Computed values

compound	symmetry	case	functional	remark	result	experiment
rock-salt LiCl	Fm-3m	-1.6% uniaxial strain along [001]	PBEsol	-	density 2.190 g/cm³; mean distance to the nearest neighbour 2.490 Å; shortest distance from Cl to its first shell of neighbours 2.490 Å; longest distance from Cl to its first shell of neighbours 2.541 Å; mean transverse strain 0.407 %	unstrained LiCl (Fm-3m): density 2.068 g/cm³ (single crystal, 295 K)
InGaAl2S6	P-3m1	-	PBE	-	hole mass (harmonic mean over directions) 0.329 m_e	-
lithium zinc nitride	#215	-	PET-MAD-S 1.6 (machine-learned potential)	-	transverse speed of sound in a polycrystal 4.021 km/s; elastic Debye temperature 613.9 K	-
gallium monoarsenide	-	-	rSCAN	-	energy of formation -0.5 eV/atom	formation enthalpy -17.7 kcal/mol (298 K)
NiAs2O6	#162	-	PET-OMat-S (machine-learned potential)	-	bulk modulus 144 GPa	-
VAsBr	#65	at 4 GPa	PBEsol	-	net moment 0.0 μB/atom	-
InCu2ScO4	#164	-	r2SCAN0	-	theoretical smallest direct gap 4.170 eV	-
VTa3N4O4	#8	uniaxially strained by +3% along [010]	PBEsol	-	volume 13 Å³/atom	-
Al4P3N	#215	-	r2SCAN	-	bulk modulus 109 GPa	-
L10 NiFe	P4/mmm	-	MACE-MPA-0 (machine-learned potential)	-	energy relative to the R-3m structure -74.74 meV/atom	-
hexagonal-diamond germanium	-	relaxed from the hexagonal diamond structure	PBEsol	-	volume 23 Å³/atom	Ge (Fd-3m): volume 22.63 Å³/atom (diffraction)
Al6Mn6Dy	#71	-	PBE	-	volume 15 Å³/atom	-
ReSTe	#187	-	r2SCAN+rVV10	-	density of states within about 0.2 eV of the Fermi level 0.807 states/eV per atom	-
VSi5C6	#115	at 2.5 GPa	PBE	-	density of states within about 0.4 eV of the Fermi level 0.212 states/eV per atom	-
wurtzite SiGe	#186	-	revPBE	-	theoretical band gap 0.4 eV	Si0.5Ge0.5 (alloy, amorphous): optical gap 1.45 eV (film, hydrogenated a-Si,Ge:H, about 50 at.% Ge, glow discharge, Tauc plot)
MgNa2F4	#139	-	PBE+D3(BJ)	without LO-TO splitting	top optical phonon 580 cm-1	-